DFT results

Experimentally, AgInTe2 (I-42d) has a highest zone-centre phonon of 168 cm⁻¹ (far-infrared reflectivity). We ran PET-MAD-S 1.6 (machine-learned potential) on AgInTe2 (R3m, no. 160) (remark: without LO-TO splitting) and found that its maximum zone-center phonon frequency (no LO-TO splitting) is 185 cm-1.
We ran MACE-MPA-0 (machine-learned potential) on AlGa3H4Pb4Si4 (P3m1, no. 156) (remark: doubtful: it relaxed to a cell whose proportions differ from the given one's by over 8%; without LO-TO splitting) and found that its maximum zone-center phonon frequency (no LO-TO splitting) is 1245 cm-1.
When LuHf2Zr (Pmm2) is calculated with PBE (remark: without LO-TO splitting), the maximum zone-center phonon frequency (no LO-TO splitting) is 155 cm-1.
When N2Rb (I4/mmm, no. 139) ((100) in-plane biaxial strain of -1.5%) is calculated with r²SCAN (remark: without LO-TO splitting), the maximum zone-center phonon frequency (no LO-TO splitting) is 2013 cm-1.
We ran PET-OMat-S (machine-learned potential) on Na3In (Fm-3m) (remark: without LO-TO splitting) and found that its maximum zone-center phonon frequency (no LO-TO splitting) is 141 cm-1.
When O5SnW (I4mm, no. 107) is calculated with PBE (remark: without LO-TO splitting), the maximum zone-center phonon frequency (no LO-TO splitting) is 990 cm-1.
Measurements on TiO2 (rutile, P42/mnm) find a highest zone-centre phonon of 826 cm⁻¹ (Raman-active B2g mode). We ran PBEsol on TiO2 (P3121) (remark: without LO-TO splitting) and found that its maximum zone-center phonon frequency (no LO-TO splitting) is 975 cm-1.
When MgZnSe2 (R3m) is calculated with PBE (remark: without LO-TO splitting), the maximum zone-center phonon frequency (no LO-TO splitting) is 283 cm-1.
When NiRuSi4 (P4/mmm, no. 123) is calculated with PET-OMat-S (machine-learned potential) (remark: without LO-TO splitting), the maximum zone-center phonon frequency (no LO-TO splitting) is 373 cm-1.
We ran PBE+D3(BJ) on CdI2-type HfSe2 ((0001) in-plane biaxial strain of -0.75%) (remark: without LO-TO splitting) and found that its maximum zone-center phonon frequency (no LO-TO splitting) is 224 cm-1.
When MgScSe2I (I-4m2) (at 3 GPa) is calculated with r²SCAN (remark: without LO-TO splitting), the maximum zone-center phonon frequency (no LO-TO splitting) is 318 cm-1.
We ran PBEsol on Zn4S2SeTe (P3m1) (remark: without LO-TO splitting) and found that its maximum zone-center phonon frequency (no LO-TO splitting) is 329 cm-1.